Calculations on ordered Mg₀.₅Zn₀.₅S in P4̄m2, tetragonal with HSE06@PBE yield a calculated band gap of 3.78 eV.
Calculations on Na₃CuI₄ in R3̄m, rhombohedral (at 1.5 GPa) with HSEsol yield a calculated smallest direct gap of 3.413 eV.
Calculations on In₂SbBi in P4mm, tetragonal (+1.5% biaxial strain in the (001) plane) with PBE+D3(BJ) yield a lattice parameter along the a axis of 4.965 angstrom, a lattice constant c of 13.96 angstrom, a ρ_calc of 8.114 g/cc, a ⟨dNN⟩ of 3.083 angstrom, a shortest Sb nearest-neighbour distance of 3.042 angstrom and a distance from Sb to its farthest first-shell neighbor of 3.068 angstrom.
With DFT (PBEsol), we obtain for ordered PbZr₀.₅Ti₀.₅O₃ in I4mm, tetragonal a calculated smallest direct gap of 2.552 eV.
Calculations on ordered GaSe₀.₅S₀.₅ in P6̄m2, hexagonal (-1% uniaxial strain along [1-100]) with PBE+D3(BJ) yield a calculated band gap of 1.13 eV.
With DFT-LDA, we obtain for K2NiF4-type Eu₂TiO₄ a largest atomic spin magnetic moment of 6.499 Bohr magnetons.
With DFT (PBE), we obtain for wurtzite MgTe in P63mc a lowest q = 0 optical phonon frequency ν_opt (minus sign if imaginary) of 39.38 1/cm.
With SevenNet-0 (machine-learned potential), we obtain for a sheet of HfSiTe (+1% biaxial strain in its plane) a lowest q = 0 optical phonon frequency ν_opt (minus sign if imaginary) of 41.63 1/cm.
Calculations on PtS₂ in P3̄m1, trigonal with PBE+D3(BJ) (remark: without LO-TO splitting) yield a top zone-centre optical mode of 332 1/cm. In experiments on PtS2 (P-3m1), the highest zone-centre phonon is 343 cm⁻¹ (film, Raman).
Calculations on CuBiO₂ in P4mm, tetragonal with PBE+D3(BJ) yield an E_f of -0.70 eV/atom.
With HSE06@PBE, we obtain for ordered In₀.₅Ga₀.₅P in P3m1, trigonal (+1.5% biaxial strain in the (0001) plane) a calculated band gap of 1.20 eV. In the lab, unstrained In0.5Ga0.5P (phase not stated) shows a band gap of 1.8 eV.
With DFT (PBEsol), we obtain for VMo₂N₃ in R32, rhombohedral (remark: doubtful: it includes the strain energy of another functional's geometry) an E_f of -0.81 eV/atom.
Calculations on RhCuAl₆ in P6̄m2, hexagonal (at 2.5 GPa) with r2SCAN meta-GGA yield an atomic volume of 14.9 Å^3/atom.
Calculations on cubic BaCl₂ in Fm3̄m, cubic (+1.5% uniaxial strain along [001]) with DFT (PBE) yield a low-frequency dielectric constant of 8.5. As measured, unstrained BaCl2 (Pnma) has a static permittivity of 9.81 (298 K).
With PET-OMat-S (machine-learned potential), we obtain for Mn₆PtNiN₂ in P4/mmm, tetragonal an E_f of -0.31 eV/atom.
Calculations on ordered InSe₀.₅S₀.₅ in R3m, rhombohedral (at 6 GPa) with HSE06@PBE yield a calculated band gap of 1.36 eV.
With DFT (PBEsol), we obtain for Sn3SeTe2 in P-3m1 a lowest q = 0 optical phonon frequency ν_opt (minus sign if imaginary) of 28.47 1/cm.
Calculations on Eu₂CrMnBi₄ in Imm2, orthorhombic with r2SCAN meta-GGA yield a largest atomic spin magnetic moment of 6.860 Bohr magnetons.
With DFT (PBE), we obtain for HfZr₂O₆ in C2, monoclinic (-2% uniaxial strain along [001]) an atomic volume of 25.2 Å^3/atom.
With PET-OMat-S (machine-learned potential), we obtain for W₂TiVO₈ in Immm, orthorhombic (+2.4% biaxial strain in the (001) plane, other dimensions held) (remark: not the ground state; doubtful: it relaxed to a cell whose proportions differ from the given one's by over 8%) a strain energy per atom of 21.16 meV atom⁻¹ and an average in-plane stress (tensile positive) of 11.43 GPa.
Calculations on Zn₅HgS₆ in P3m1, trigonal with PET-OMat-S (machine-learned potential) yield a lowest q = 0 optical phonon frequency ν_opt (minus sign if imaginary) of 30.00 1/cm.
Calculations on LiCuSi₂ in Cmcm, orthorhombic with DFT-LDA yield an E_f of -0.09 eV/atom.
With DFT (PBEsol), we obtain for ordered Hg₀.₁₂₅Zn₀.₈₇₅Se₀.₅S₀.₅ in Pm, monoclinic an effective mass of electrons of 0.11 mₑ.
With GFN1-xTB (tight binding), we obtain for ordered Sn₀.₁Si₀.₄Ge₀.₅ in Cm, monoclinic (+0.8% uniaxial strain along [001]) a mh* (harmonic average over directions) of 0.161 mₑ, a strain energy per atom of 0.528 meV atom⁻¹ and a σ (uniaxial, tension positive) of 0.887 GPa.